First-principles data

Calculations on CuHfMo (P4/nmm) with PET-OMat-S (machine-learned potential) (remark: without LO-TO splitting) yield a highest zone-center phonon frequency of 265 cm-1.
With rVV10, we obtain for Br₆Cu₂Th (P3̄1m) (remark: without LO-TO splitting) a highest zone-center phonon frequency of 179 cm-1.
With r²SCAN, we obtain for AlCu₂Ta (P4/mmm) (remark: without LO-TO splitting) a highest zone-center phonon frequency of 300 cm-1.
Calculations on In₂NP (P3m1) with r²SCAN (remark: without LO-TO splitting) yield a highest zone-center phonon frequency of 545 cm-1.
With PET-OMAD-S (machine-learned potential), we obtain for Cu₈NbTaTi₂ (C2/m) (+1% biaxial strain in the (010) plane) (remark: without LO-TO splitting) a highest zone-center phonon frequency of 304 cm-1.
Calculations on PbSSeZn (P6₃mc) (at 1 GPa) with r2SCAN+rVV10 (remark: without LO-TO splitting) yield a highest zone-center phonon frequency of 267 cm-1.
Calculations on NbRe₂Zr (P4/mmm) with HSEsol (remark: without LO-TO splitting) yield a highest zone-center phonon frequency of 299 cm-1.
Calculations on Ag3SO4F (P-43m) with HSE (remark: without LO-TO splitting) yield a highest zone-center phonon frequency of 1083 cm-1.
With MACE-MPA-0 (machine-learned potential), we obtain for Ag₂BaLaSn₂ (P3̄m1) (remark: without LO-TO splitting) a highest zone-center phonon frequency of 134 cm-1.
Calculations on NY₂ (I4₁/amd) with r²SCAN (remark: without LO-TO splitting) yield a highest zone-center phonon frequency of 364 cm-1.
Calculations on Al₂Se₂SrTe₂ (Pnc2) with r²SCAN (remark: without LO-TO splitting) yield a highest zone-center phonon frequency of 409 cm-1.
Calculations on Ca3NbO4 (P2/c) with GGA-PBEsol (remark: without LO-TO splitting) yield a highest zone-center phonon frequency of 491 cm-1.
Calculations on Mg₄S₅Se₃Zn₄ (R3m) with GGA-PBEsol (remark: without LO-TO splitting) yield a highest zone-center phonon frequency of 399 cm-1.
Calculations on Al₃GaN₆Y₂ (P6̄m2) with r²SCAN (remark: without LO-TO splitting) yield a highest zone-center phonon frequency of 768 cm-1.
With SG4, we obtain for Cu₂Hf (P6/mmm) (remark: without LO-TO splitting) a highest zone-center phonon frequency of 247 cm-1.
Calculations on BiKS₂ (P3̄m1) with GGA-PBEsol (remark: without LO-TO splitting) yield a highest zone-center phonon frequency of 252 cm-1.
With r²SCAN, we obtain for ordered Mg₀.₂Cd₀.₈S (I4̄m2) (remark: without LO-TO splitting) a highest zone-center phonon frequency of 363 cm-1.
With r²SCAN, we obtain for spinel CdIn₂O₄ (Fd3̄m) (+1% uniaxial strain along [001]) (remark: without LO-TO splitting) a highest zone-center phonon frequency of 600 cm-1.
With GGA-PBEsol, we obtain for SrNiAgGa (R3m) (remark: without LO-TO splitting) a highest zone-center phonon frequency of 211 cm-1.
With r²SCAN, we obtain for AlF₅Fe (Immm) (remark: without LO-TO splitting) a highest zone-center phonon frequency of 708 cm-1.
With HSE, we obtain for Ti2ZnAl (P4/mmm) (remark: without LO-TO splitting) a highest zone-center phonon frequency of 307 cm-1.
Experimentally, Si0.5Ge0.5 (diamond-type random alloy, Fd-3m) has a highest zone-centre phonon of 490 cm⁻¹ (film, 300 K, Raman scattering). With r²SCAN, we obtain for wurtzite Si₀.₅Ge₀.₅ (P6₃mc) (+2.4% shear strain between [11-20] and [0001]) (remark: without LO-TO splitting) a highest zone-center phonon frequency of 413 cm-1.
Calculations on FeMnSnV (F4̄3m) with GGA-PBEsol (remark: without LO-TO splitting) yield a highest zone-center phonon frequency of 289 cm-1.
Calculations on BaO₆Ta₂ (P3̄1m) with BLYP (remark: without LO-TO splitting) yield a highest zone-center phonon frequency of 733 cm-1.